Simulation summary

- bcc K: RPBE lattice parameter a 5.439 Å; vs measured: a = 5.321 Å (bcc, 293 K)
- HfO2:Gd (Pca2₁, 12.5% cation-site substitution, 3.12% of O sites vacant for charge balance), zero stress, one Hf28Gd4O62 special quasirandom structure (SQS): HSE06 (remark: not checked against measurements) lattice parameter a 5.272 Å, b-axis lattice parameter 5.082 Å, unit-cell parameter c 5.135 Å
- Sr-Au compound SrAu5 in #191: RPBE lattice parameter a 5.7864 Å, c-axis length 4.691 Å; vs measured: a = 5.627, c = 4.616 Å (diffraction)
- rutile TiO2, (101) film strained 50% of the way to the lattice of MoO2, space group P1, the ideal rutile cell's axes: r2SCAN+rVV10 (remark: not checked against measurements; its symmetry isn't settled) lattice parameter a 4.601 Å, unit cell parameter b 4.716 Å, c-axis length 2.937 Å, V/Z 31.85 Å3, maximum lattice angle deviation from 90° 1.4 deg
- AlN with 8.33% cation-site La doping in the layered-hexagonal (h-BN-type) phase, layers held planar, zero stress, one Al44La4N48 special quasirandom structure (SQS): r2SCAN (remark: not checked against measurements) lattice parameter a 3.369 Å, unit-cell parameter c 4.341 Å
- zinc-blende AlN doped with 12.5% Zn on the cation sublattice and compensated by 4.17% vacancies on the N sublattice, zero stress, one Al42Zn6N46 special quasirandom structure (SQS): r2SCAN (remark: not checked against measurements) lattice parameter a 4.412 Å
- wurtzite ZnO, (0001) film at 0% biaxial strain: PBEsol (remark: not checked against measurements) lattice parameter a 3.229 Å, unit-cell parameter c 5.214 Å
- polar o-HfO2 co-doped with cation-site Nb (6.25%) and anion-site N (3.12%), zero stress, one Hf30Nb2O62N2 special quasirandom structure (SQS): PBEsol (remark: not checked against measurements) lattice parameter a 5.228 Å, b-axis lattice parameter 5.008 Å, unit-cell parameter c 5.040 Å
- cerium-doped HfO2 in the polar Pca2_1 phase, Ce on 12.5% of cation sites, (001) film, 0% biaxial strain, one Hf28Ce4O64 SQS: r2SCAN (remark: not checked against measurements) lattice parameter a 5.289 Å, b-axis lattice parameter 5.085 Å, unit-cell parameter c 5.121 Å
- L12 HfIr3: r2SCAN lattice parameter a 3.9425 Å; vs measured: a = 3.926 Å (diffraction)
- ZrO2:Sr (Pca2₁, 3.12% cation-site substitution, 1.56% of O sites vacant for charge balance), (111) film, -3% biaxial strain, one Zr31SrO63 SQS: r2SCAN (remark: not checked against measurements) lattice parameter a 5.229 Å, b-axis lattice parameter 5.028 Å, unit-cell parameter c 5.074 Å
- ZrO2 (Pca2₁), (001) film, εxx = εyy = -2%: PBEsol (remark: not checked against measurements) lattice parameter a 5.152 Å, b-axis lattice parameter 4.950 Å, unit-cell parameter c 5.141 Å
- layered hexagonal (held flat) AlN with Cr on 16.7% of the cation sites, stress-free, one quasi-random Al40Cr8N48 cell: r2SCAN+rVV10 (remark: not checked against measurements; an electronic state is unsure) lattice parameter a 3.324 Å, unit-cell parameter c 4.122 Å
- Ruddlesden-Popper phase Sr3Zr2O7, (001) film at 0% biaxial strain, space group Cmc21, the ideal Ruddlesden-Popper cell's axes a ≤ b: r2SCAN+rVV10 (remark: not checked against measurements) lattice parameter a 4.108 Å, unit cell parameter b 4.108 Å, c-axis length 20.886 Å, V/Z 176.21 Å3, average bond angle at anions shared by neighboring octahedra 157.4 deg
- anatase-type TiO2 containing 1 oxygen vacancy and 2 Ti-site Ga for every 12 formula units, lowest in energy of the arrangements tried, relaxed to σij = 0, C2/m space group, indexed on the ideal anatase cell with a ≤ b: PBEsol (remark: not checked against measurements) lattice parameter a 3.691 Å, unit cell parameter b 3.814 Å, c-axis length 9.816 Å, V/Z 34.54 Å3, maximum lattice angle deviation from 90° 1.3 deg
- HfO2:Sn (polar orthorhombic, Pca2_1) with Sn on 6.25% of cation sites and 1.56% of O sites vacant, the vacancies uncompensated, zero stress, one Hf30Sn2O63 special quasirandom structure (SQS): HSE06 (remark: not checked against measurements) lattice parameter a 5.262 Å, b-axis lattice parameter 5.026 Å, unit-cell parameter c 5.072 Å
- wurtzite GaN with Sr on 25% of the cation sites and Hf on 25% of the cation sites, stress-free, one quasi-random Ga24Sr12Hf12N48 cell: LDA (remark: not checked against measurements) lattice parameter a 3.456 Å, unit-cell parameter c 5.343 Å
- rock-salt MgO supercell with 4 of its 16 Mg atoms replaced by Ca, one SQS realization, zero-stress geometry, s.g. P1, a ≤ b ≤ c in pseudocubic notation: LDA (remark: not checked against measurements) lattice parameter a 4.310 Å, unit cell parameter b 4.311 Å, c-axis length 4.344 Å, V/Z 20.18 Å3, maximum lattice angle deviation from 90° 0.2 deg
- Li-Pd-Ga compound Li2PdGa in #216: PBEsol lattice parameter a 6.011 Å
- wz-Al0.83Sc0.17N with a cation-site In concentration of 2.08%, zero stress, one Al39Sc8InN48 special quasirandom structure (SQS): PBEsol (remark: not checked against measurements) lattice parameter a 3.192 Å, unit-cell parameter c 5.027 Å
- Zr-alloyed SrTiO3 perovskite with 1 Zr on the Ti sublattice per 4 formula units, (001) epilayer with +3% biaxial strain, sp. gr. P1, pseudocubic a ≤ b: r2SCAN+rVV10 (remark: not checked against measurements; for one orientation of the dopants; its symmetry isn't settled) lattice parameter a 4.071 Å, unit cell parameter b 4.071 Å, c-axis length 3.864 Å, V/Z 64.06 Å3, average bond angle at anions shared by neighboring octahedra 164.7 deg, maximum lattice angle deviation from 90° 0.1 deg
- wz-GaN with a cation-site B concentration of 4.17%, (0001) film, -3% biaxial strain, one Ga46B2N48 SQS: r2SCAN (remark: not checked against measurements) lattice parameter a 3.063 Å, unit-cell parameter c 5.218 Å
- (Be, Sn)-codoped w-GaN with Be on 4.17% and Sn on 4.17% of cation sites, zero stress, one Ga44Be2Sn2N48 special quasirandom structure (SQS): r2SCAN+rVV10 (remark: not checked against measurements) lattice parameter a 3.176 Å, unit-cell parameter c 5.171 Å
- Zr-doped Pca21 HfO2, 75% of cation sites, with (100)-layered dopants occupying adjacent cation planes in sequence, relaxed lattice, Zr24Hf8O64 simulation cell: LDA lattice parameter a 5.206 Å, b-axis lattice parameter 5.006 Å, unit-cell parameter c 5.022 Å
- ZnO with 41.7% cation-site Cd doping in the layered-hexagonal (h-BN-type) phase, layers held planar, zero stress, one Zn28Cd20O48 special quasirandom structure (SQS): r2SCAN+rVV10 (remark: not checked against measurements) lattice parameter a 3.584 Å, unit-cell parameter c 4.600 Å
- rutile cell of 8 TiO2 formula units in which tin replaces 3 of the titanium atoms, one quasi-random arrangement, cell and ions relaxed, Imm2, parent rutile cell axes chosen with a ≤ b: LDA (remark: not checked against measurements; functionals give different space groups) lattice parameter a 4.628 Å, unit cell parameter b 4.628 Å, c-axis length 3.020 Å, V/Z 32.34 Å3, maximum lattice angle deviation from 90° 0.2 deg
- h-BN-like Zn0.67Mg0.33O with 12.5% Ga and 6.25% compensating vacancies on the cation sublattice, constrained to be planar, zero stress, one Zn23Mg16Ga6O48 special quasirandom structure (SQS): r2SCAN (remark: not checked against measurements) lattice parameter a 3.440 Å, unit-cell parameter c 4.313 Å
- rutile TiO2 with 2 Sc for Ti and 1 O vacancy in 8 formula units, lowest arrangement found, (101) film clamped to the lattice of MoO2, space group P1, the ideal rutile cell's axes: LDA (remark: not checked against measurements) lattice parameter a 4.581 Å, unit cell parameter b 4.817 Å, c-axis length 2.997 Å, V/Z 32.98 Å3, maximum lattice angle deviation from 90° 3.7 deg
- ZrO2:Si (polar orthorhombic, Pca2_1) with Si on 6.25% of cation sites and 1.56% of O sites vacant, the vacancies uncompensated, zero stress, one Zr30Si2O63 special quasirandom structure (SQS): r2SCAN+rVV10 (remark: not checked against measurements) lattice parameter a 5.285 Å, b-axis lattice parameter 5.044 Å, unit-cell parameter c 5.049 Å
- Sr-Pb compound SrPb3 in #221: r2SCAN (remark: the lattice has imaginary phonons at 295 K in one or more functionals) lattice parameter a 5.005 Å
- (Mg, Si)-codoped w-AlN with Mg on 16.7% and Si on 16.7% of cation sites, zero stress, one Al32Mg8Si8N48 special quasirandom structure (SQS): HSE06 (remark: not checked against measurements) lattice parameter a 3.117 Å, unit-cell parameter c 4.980 Å
- ZrO2:Pb (Pca2₁, 9.38% cation-site substitution, 4.69% of O sites vacant for charge balance), zero stress, one Zr29Pb3O61 special quasirandom structure (SQS): r2SCAN (remark: not checked against measurements) lattice parameter a 5.338 Å, b-axis lattice parameter 5.070 Å, unit-cell parameter c 5.164 Å